Q: What does r²SCAN give for intermetallic LaRuSn (No. 129)?
A: The average volume per atom is 25 Å³/atom.

Task: estimate the HSE result for the calcium lutetium sulfide CaLu2S4 (No. 62).
Answer: calculated lowest direct bandgap 2.66 eV, density ρ 5.22 g/cm3 and decomposition energy ΔE_d (compound minus competing phases) 75 meV atom⁻¹
In the lab, it shows a density of 5.41 g/cm³ (orthorhombic).

Q: What does G0W0 with spin-orbit coupling give for Na3SbS4 (No. 217)?
A: The calculated VBM–CBM gap is 3.9 eV.

Q: What does GGA-PBE give for intermetallic FeCo2Pt (No. 123)?
A: The density ρ is 12.24 g/cm3, the decomposition energy ΔE_d (compound minus competing phases) is 20 meV atom⁻¹, the atomization energy per atom is 5.22 eV per atom and the density of states at the Fermi level is 0.93 per eV per atom.

Q: What does GGA-PBE give for Zr2PuSi2Te2 (No. 139)?
A: The average volume per atom is 22 Å³/atom.

Task: estimate the HSE result for the manganese iron chloride Mn2FeCl6 (No. 58).
Answer: E_form -1.5 eV per atom

Task: estimate the r²SCAN result for rock-salt CrS.
Answer: net magnetic moment μ 0.0 μB per atom

Q: What does r2SCAN+U give for MnSr2GeO6 (No. 225)?
A: The site magnetic moment (max.) is 2.57 Bohr magnetons, the net magnetization is 0.00 T and the ferromagnetic stabilization energy relative to the lowest competing magnetic order is -14 meV per magnetic atom.

Task: estimate the HSE result for Tl3SbS4 (P-1).
Answer: calculated VBM–CBM gap 2.2 eV

Task: estimate the r2SCAN+rVV10 result for LaCN2F (No. 63).
Answer: average volume per atom 13 Å³/atom

Task: estimate the GGA-PBE result for the europium nickel ruthenium boride EuNi2Ru2B4 (No. 105).
Answer: elastic shear modulus 70 GPa and tensile modulus 188 GPa

Task: estimate the r²SCAN result for intermetallic Zr3Ru (No. 121).
Answer: calculated VBM–CBM gap 0.0 eV

Q: What does GGA-PBE give for intermetallic TaIr (No. 62)?
A: The average volume per atom is 16 Å³/atom.
As measured, TaIr (Pmma) has a volume of 15.47 Å³/atom (diffraction).

Task: estimate the r²SCAN result for the cesium potassium iridium oxide Cs2KIrO6 (No. 225).
Answer: net magnetic moment μ 0.0 μB per atom

Task: estimate the r²SCAN result for Al3PSe3 (No. 20).
Answer: average volume per atom 24 Å³/atom

Q: What does r2SCAN+D4 give for P2SeS (Cc)?
A: The density ρ is 2.47 g/cm3 and the decomposition energy ΔE_d (compound minus competing phases) is 30 meV atom⁻¹.

Task: estimate the rev-vdW-DF2 result for the potassium magnesium bismuth antimonide K2Mg2BiSb (No. 129).
Answer: E_form -0.6 eV per atom

Task: estimate the r2SCAN+rVV10 result for Sr3I2Cl4 (R-3m).
Answer: net magnetic moment μ 0.0 μB per atom

Task: estimate the r2SCAN+U result for FeCrO5P (No. 15).
Answer: maximum altermagnetic splitting ΔE_max 0.61 eV, average altermagnetic (AM) splitting of opposite-spin bands 0.088 eV and stabilization energy of the best altermagnetic state over the best non-altermagnetic state 7.9 meV per magnetic atom

Task: estimate the r2SCANh result for the rubidium calcium arsenide RbCaAs (No. 129).
Answer: average volume per atom 35 Å³/atom

Q: What does r²SCAN give for the rubidium copper fluoride RbCu2F5 (No. 15)?
A: The density ρ is 4.39 g/cm3, the decomposition energy ΔE_d (compound minus competing phases) is 21 meV atom⁻¹ and the atomization energy per atom is 3.77 eV per atom.

Q: What does r²SCAN give for the manganese palladium hydride MnPdH3 (No. 15)?
A: The site magnetic moment (max.) is 3.49 Bohr magnetons, the net magnetization is 0.00 T, the magnitude of the spin polarization at the Fermi level is 0.0 % and the ferromagnetic stabilization energy relative to the lowest competing magnetic order is -103 meV per magnetic atom.

Q: What does GGA-PBE give for the vanadium cobalt boride V2CoB2 (No. 65)?
A: The net magnetic moment μ is 0.4 μB per atom.

Task: estimate the GGA-PBE result for ordered Sn0.5Ge0.5Se (No. 26).
Answer: E_form -0.3 eV per atom